Calculated properties

TaNb₃Ni₂ (Amm2, #38) by PBEsol -> density of states within about 0.2 eV of the Fermi level 0.814 states/eV per atom
Cd₂Ag₃ (Immm, #71), uniaxial strain ∥ [001]: -1.5% by PBEsol -> density of states within about 0.2 eV of the Fermi level 0.272 states/eV per atom, energy relative to the unstrained cell 1.086 meV/atom, uniaxial stress, positive in tension -1.203 GPa
GeSi₅C₂ (Amm2, #38), under an applied pressure of 3 GPa by TPSS -> density of states within about 0.2 eV of the Fermi level 0.135 states/eV per atom
MoPt₃ (Pmmn, #59), -1.6% biaxial strain parallel to (100) by r2SCAN -> density of states within about 0.2 eV of the Fermi level 0.624 states/eV per atom, energy relative to the unstrained cell 13.67 meV/atom, mean in-plane stress, positive in tension -9.379 GPa
Hf3Zn2In (P4/mmm), +1% uniaxial strain along [001] by rSCAN -> density of states within about 0.2 eV of the Fermi level 0.714 states/eV per atom
Sc₂RuPt (P4/mmm, #123), +1% biaxial strain parallel to (100) by SOGGA (remark: doubtful) -> density of states within about 0.2 eV of the Fermi level 0.239 states/eV per atom, mean Fermi velocity 5.177 10⁵ m/s
Au₃Ag₂ (C2/m, #12) by PBEsol -> density of states within about 0.2 eV of the Fermi level 0.265 states/eV per atom, shear modulus (Hill average) 32.43 GPa, Young's modulus (Hill average) 90.79 GPa, Poisson's ratio (Hill average) 0.400, longitudinal speed of sound in a polycrystal 3.497 km/s, transverse speed of sound in a polycrystal 1.428 km/s
ε-TaN (P6̄2m, #189), +1.6% biaxial strain parallel to (0001) by LDA -> density of states within about 0.2 eV of the Fermi level 0.102 states/eV per atom, energy relative to the unstrained cell 12.36 meV/atom, mean in-plane stress, positive in tension 11.06 GPa
TaRhNi₂ (I4/mmm, #139) by LDA (remark: doubtful: the average over energy may be far from the value at the Fermi level itself, and can even change the other way) -> density of states within about 0.2 eV of the Fermi level 0.746 states/eV per atom
hexagonal close-packed Ti, uniaxial strain ∥ [11̄00]: -2.4% by LDA -> density of states within about 0.2 eV of the Fermi level 1.169 states/eV per atom, mean Fermi velocity 2.660 10⁵ m/s, Drude plasma energy (mean over directions) 4.120 eV, resistivity times mean free path, ρλ (mean over directions) 10.04 10⁻¹⁶ Ω m², energy relative to the unstrained cell 3.911 meV/atom, uniaxial stress, positive in tension -2.908 GPa; vs experiment: unstrained Ti (P63/mmc): plasma energy = 2.52 eV (Drude fit by eye to infrared optical constants)
NiPt (Pm3̄m, #221) by LDA -> density of states within about 0.2 eV of the Fermi level 1.648 states/eV per atom
Ta₇Mo (Cmmm, #65) by WC -> density of states within about 0.2 eV of the Fermi level 1.193 states/eV per atom